Calculated properties

## ordered PbS₀.₅Se₀.₅ (space group No. 166), +1.5% biaxial strain in the (0001) plane
GGA-PBE results
remark: without LO-TO splitting
highest-frequency Γ mode without LO–TO splitting: 179 1/cm

## ordered Sn₀.₅Ge₀.₅O₂ (space group No. 65), +3% biaxial strain in the (001) plane, other dimensions held
GGA-PBEsol results
strain energy per atom: 23.44 meV/atom
mean biaxial stress (tension positive): 10.91 GPa

## ZrSi₃N₄ (space group No. 166)
GGA-PBE results
cell volume per atom: 9.5 Å3/atom

## Zn3S2Se (space group P3m1), +3.6% biaxial strain in the (0001) plane
MACE-MPA-0 (machine-learned potential) results
strain energy per atom: 21.41 meV/atom
mean biaxial stress (tension positive): 4.200 GPa

## In₂Ga₂P₃Sb (space group No. 35), Imm2 order
PET-OMat-S+D3(BJ) (machine-learned potential) results
formation energy per atom: -0.17 eV atom⁻¹

## InCuO (space group No. 67)
LDA results
cell volume per atom: 16.1 Å3/atom

## Si₂CO₆ (space group No. 21)
GGA-PBE results
unit-cell parameter a: 4.922 Å
lattice constant b: 8.172 Å
c lattice constant: 5.279 Å
calculated density: 2.568 g/cm3
⟨d_NN⟩: 1.488 Å

## indium monosulfide, two-dimensional crystal, +0.5% biaxial strain in its plane
GGA-PBE results
remark: doubtful
effective mass of electrons: 0.41 m₀

## ordered Cd₀.₂₅Zn₀.₇₅O (space group No. 38), +0.5% biaxial strain in the (001) plane
GGA-PBE results
remark: doubtful: the gap is so narrow that the bands may be inverted
reciprocal of the direction-averaged inverse hole effective mass: 0.181 m₀

## Co₂Ni₅ (space group No. 71), +2% uniaxial strain along [100]
WC results
magnetic moment: 0.92 μ_B/atom

## stannite-type Cu₂HgSiTe₄
GGA-PBEsol results
unit-cell parameter a: 6.108 Å
c lattice constant: 11.77 Å
calculated density: 6.552 g/cm3
⟨d_NN⟩: 2.583 Å
measured: a = 6.092, c = 11.831 Å (tetragonal), density 6.551 g/cm³ (stannite, 300 K, X-ray)

## Sn₅Si₇ (space group No. 156)
r²SCAN results
remark: doubtful: so small a gap may close between the k-points
calculated E_gap: 0.05 eV

## HfNbCl6 (space group Fm-3m)
GGA-PBEsol results
calculated density: 3.511 g/cm3
⟨d_NN⟩: 2.425 Å
unit-cell parameter a: 9.711 Å
mean bond length between the Hf site and its 6 nearest neighbours: 2.432 Å

## Ca2SnSe6O, sheet
PBE+D3 results
calculated E_gap: 1.62 eV

## Cd₂ZnSeTe₂ (space group No. 44), +4.5% shear strain between [010] and [001]
GGA-PBE results
effective mass of electrons: 0.06 m₀

## SbGaS₂Te (space group No. 44)
r²SCAN results
longest center-to-vertex distance in the Sb coordination polyhedron: 2.849 Å

## wurtzite CdS (space group P63mc)
GGA-PBEsol results
remark: doubtful
average electronic part of the relative permittivity: 6.420
direction-averaged n(0): 2.534
measured: electronic permittivity 5.2 (wurtzite, averaged), refractive index 2.5 (visible spectrum)

## α-PbO2-type stannic oxide
r²SCAN results
cell volume per atom: 11.9 Å3/atom
measured: SnO2 (P42/mnm): volume 11.91 Å³/atom (diffraction)

## TaVS₅ (space group No. 107)
GGA-PBEsol results
near-Fermi-level density of states (DOS, window half-width ≈ 0.2 eV): 0.600 states/eV per atom

## WMoS₂Te₂ (space group No. 156), +4.5% biaxial strain in the (0001) plane
HSE06@PBE results
calculated minimum direct energy gap: 1.519 eV

## WPtS4 (space group P2/m)
SevenNet-l3i5 (machine-learned potential) results
remark: doubtful: it includes the strain energy of another functional's geometry
formation energy per atom: -0.35 eV atom⁻¹

## BaCuInH₆ (space group No. 216)
PET-OMat-S (machine-learned potential) results
Hill shear modulus: 26.05 GPa
VRH Young's modulus: 66.49 GPa
elastic constant C11: 78.55 GPa
elastic constant C12: 34.93 GPa
elastic constant C44: 29.34 GPa

## RbNaSe (space group F-43m)
PBE+D3(BJ) results
remark: doubtful: it includes the strain energy of another functional's geometry
formation energy per atom: -0.97 eV atom⁻¹

## Pb₃ZrSn₂O₉ (space group No. 25), +0.5% biaxial strain in the (001) plane
r²SCAN results
strain energy per atom: 0.573 meV/atom
mean biaxial stress (tension positive): 1.308 GPa